When PbSi2CGe2 in #156 is calculated with DFT-PBE (remark: doubtful: the cells may differ in a second way, such as a distortion that only some of them made, so their differences needn't come from the stated change), the atomic volume is 19.3 Å³/atom.
When rutile tin(IV) oxide in #136 (+2% biaxial strain in the (001) plane) is calculated with DFT-PBEsol, the ΔE vs. the undeformed cell is 8.175 meV per atom and the average in-plane stress (σxx + σyy)/2 (tensile > 0) is 5.464 GPa.
We ran PET-OMat-S+D3(BJ) (machine-learned potential) on Li2TaNbO6 in #146 and found that its atomic volume is 10.6 Å³/atom.
We ran PW91 on MgCuAl4O8 in #216 and found that its maximum local spin moment is 0.603 μ_B.
When hafnium titanate in #8 (+1% biaxial strain in the (010) plane) is calculated with DFT-PBE, the atomic volume is 13.8 Å³/atom.
We ran MACE-MPA-0+D3(BJ) (machine-learned potential) on CuNbO3 in Cc and found that its formation enthalpy is -1.94 eV/atom.
Experimentally, unstrained InF3 (R-3c) has a band gap of 8.2 eV. When indium trifluoride in #221 (-3% biaxial strain in the (110) plane, other dimensions held) is calculated with HSE06@PBE, the calculated direct gap Eg,dir is 6.924 eV.
Experimentally, LiPd (Pm-3m) has a volume of 13.31 Å³/atom (diffraction). When CsCl-type LiPd in Pm-3m is calculated with WC, the atomic volume is 12.8 Å³/atom.